First-principles data

Q: What does PBEsol give for GaBaLiP2 (I-4m2) (+1% axial strain in the [001] direction)?
A: The lattice constant a is 3.964 Å, the lattice constant c is 13.20 Å, the density is 4.418 g/cm³, the mean distance to the nearest neighbour is 2.637 Å, the shortest distance from Ba to its first shell of neighbours is 3.357 Å and the longest distance from Ba to its first shell of neighbours is 3.357 Å.

Task: estimate the PBEsol result for BiRuZr (P-62m) (under an applied pressure of 6 GPa).
Answer: lattice constant a 6.834 Å, lattice constant c 4.227 Å, density 11.69 g/cm³, mean distance to the nearest neighbour 2.750 Å, shortest distance from Ru to its first shell of neighbours 2.657 Å and longest distance from Ru to its first shell of neighbours 3.314 Å

Q: What does PBE give for InSc2YN4 (I4/mmm) (-2.4% axial strain in the [110] direction)?
A: The lattice constant a is 4.638 Å, the lattice constant c is 9.371 Å, the density is 5.763 g/cm³, the mean distance to the nearest neighbour is 2.319 Å, the shortest distance from Y to its first shell of neighbours is 2.319 Å and the longest distance from Y to its first shell of neighbours is 2.336 Å.

Task: estimate the PBEsol result for VPtSi (P63/mmc) (biaxially strained by +1.5% in the (0001) plane).
Answer: lattice constant a 4.266 Å, lattice constant c 5.220 Å, density 11.06 g/cm³, mean distance to the nearest neighbour 2.512 Å, shortest distance from Si to its first shell of neighbours 2.463 Å and longest distance from Si to its first shell of neighbours 2.787 Å

When unstrained HgK2O2 (I4/mmm) is measured, a = 3.928, c = 13.88 Å (diffraction).
Task: estimate the PBEsol result for HgK2O2 (I4/mmm) (biaxially strained by -3% in the (110) plane).
Answer: lattice constant a 3.857 Å, lattice constant c 13.45 Å, density 5.166 g/cm³, mean distance to the nearest neighbour 2.175 Å, shortest distance from K to its first shell of neighbours 2.513 Å and longest distance from K to its first shell of neighbours 2.811 Å

Q: What does PBEsol give for TiHfCN (P4/mmm) (+1.6% uniaxial strain along [001])?
A: The lattice constant a is 3.143 Å, the lattice constant c is 4.440 Å, the density is 9.554 g/cm³, the mean distance to the nearest neighbour is 2.220 Å, the shortest distance from Hf to its first shell of neighbours is 2.220 Å and the longest distance from Hf to its first shell of neighbours is 2.223 Å.

Task: estimate the PBE result for Sn3GeO8 (C2/m) (-3% uniaxial strain along [100]).
Answer: lattice constant a 9.156 Å, lattice constant b 6.354 Å, lattice constant c 4.843 Å, density 6.562 g/cm³, mean distance to the nearest neighbour 1.986 Å and shortest distance from Sn to its first shell of neighbours 2.046 Å

Q: What does PBEsol give for FeZn3C4 (Immm)?
A: The lattice constant a is 3.488 Å, the lattice constant b is 4.290 Å, the lattice constant c is 10.48 Å, the density is 6.354 g/cm³, the mean distance to the nearest neighbour is 1.761 Å and the shortest distance from Zn to its first shell of neighbours is 2.181 Å.

Q: What does PBEsol give for Ni6PdFe (P4/mmm) (biaxially strained by +1.5% in the (001) plane)?
A: The lattice constant a is 3.595 Å, the lattice constant c is 6.920 Å, the density is 9.553 g/cm³, the mean distance to the nearest neighbour is 2.467 Å, the shortest distance from Ni to its first shell of neighbours is 2.443 Å and the longest distance from Ni to its first shell of neighbours is 2.548 Å.

Q: What does PBEsol give for SnVS4 (Cmmm) (under an applied pressure of 3 GPa)?
A: The lattice constant a is 7.929 Å, the lattice constant b is 7.967 Å, the lattice constant c is 3.709 Å, the density is 4.222 g/cm³, the mean distance to the nearest neighbour is 2.350 Å and the shortest distance from Sn to its first shell of neighbours is 2.500 Å.

Task: estimate the r2SCAN result for Al2Ru4NbTi (R-3m) (biaxially strained by +0.5% in the (0001) plane).
Answer: lattice constant a 4.338 Å, lattice constant c 21.05 Å, density 8.699 g/cm³, mean distance to the nearest neighbour 2.613 Å, shortest distance from Nb to its first shell of neighbours 2.635 Å and longest distance from Nb to its first shell of neighbours 2.655 Å

Task: estimate the PBE result for Al3P2As (Pmn21).
Answer: lattice constant a 3.946 Å, lattice constant b 11.85 Å, lattice constant c 5.571 Å, density 2.777 g/cm³ and mean distance to the nearest neighbour 2.397 Å